Formula	Space group	Case	measured	Theory	Remark	Result
ordered WReS₃.₅Se₀.₅	P3m1, No. 156	-	-	DFT-PBE	doubtful: it includes the strain energy of another functional's geometry	E_form -0.52 eV atom⁻¹
Al₄Ni₃Pt	P4/mmm, No. 123	+1.6% equibiaxial strain in (001)	-	DFT-PBE	-	perpendicular strain ε⊥ along the (001) normal -2.603 %
O₂Ti-II	Pbcn, No. 60	+1.5% equibiaxial strain in (010)	unstrained O2Ti (anatase, I41/amd): electron mass 1 m_e (smallest effective mass, slightly oxygen-deficient)	mBJ	doubtful	average electron effective mass 2.54 m₀
PrLuAgZn	P4mm	-	-	WC	-	avg. Fermi velocity vF 0.805 10⁵ m/s
chalcopyrite CuSe₂Tl	-	-2.25% equibiaxial strain in (110)	unstrained CuSe2Tl (I-42d): volume 24.81 Å³/atom (diffraction)	SCAN	-	volume 24.7 A^3/atom
PtFe4	I4/mmm	-	-	EAM (force field)	-	softest optical mode frequency at q = 0 (negative if unstable) 122.8 cm⁻¹
Cu4CoNiSn2	Amm2	-1.2% uniaxial strain along [001]	-	DFT-PBE	-	density of states N(E) averaged over approximately EF ± 0.2 eV 0.573 states/eV per atom; strain-induced change in total energy 0.954 meV per atom; uniaxial normal stress (compression negative) -1.583 GPa
AlClLiP	P6₃mc, No. 186	-	-	PET-MAD-S 1.6 (machine-learned potential)	without LO-TO splitting	maximum zone-center phonon frequency (no LO-TO splitting) 557 cm⁻¹
Ag₃In₈Ni	C2, No. 5	-1% [001] uniaxial strain	-	DFT-PBEsol	doubtful	density of states N(E) averaged over approximately EF ± 0.4 eV 0.368 states/eV per atom
ZnNi3O4	R-3m	+2% biaxial strain in the (0001) plane	-	PBEsol+U	-	maximum site-projected spin moment 1.709 Bohr magnetons
Au₂CoSn	Fm-3m, No. 225	-	-	DFT-r2SCAN	-	volume 17.6 A^3/atom
HfZrO4	Pc	+2% uniaxial strain along [010]	-	DFT (LDA)	-	strain-induced change in total energy 4.404 meV per atom; uniaxial normal stress (compression negative) 6.531 GPa
Mg2PCl	P-4m2	-	-	PET-OMat-S (machine-learned potential)	-	volume 28.1 A^3/atom
PbAs2S4	Pnma	-	-	mBJ	-	average electron effective mass 0.35 m₀
ordered Hf₀.₇₅Ti₀.₂₅O₂	P4/mmm, No. 123	cell parameters taken from Hf₃ZrO₈	-	DFT-PBE	doubtful	average electron effective mass 2.25 m₀
BiCa₂O₆Sc	P4/mmm, No. 123	-	-	DFT-PBEsol	-	ρ_calc 5.229 g/cm3; mean NN distance 2.159 Å; lattice parameter a 4.088 Å; unit-cell edge length c 8.171 Å; ⟨dNN⟩ (Ca site, 12-fold coordination) 2.908 Å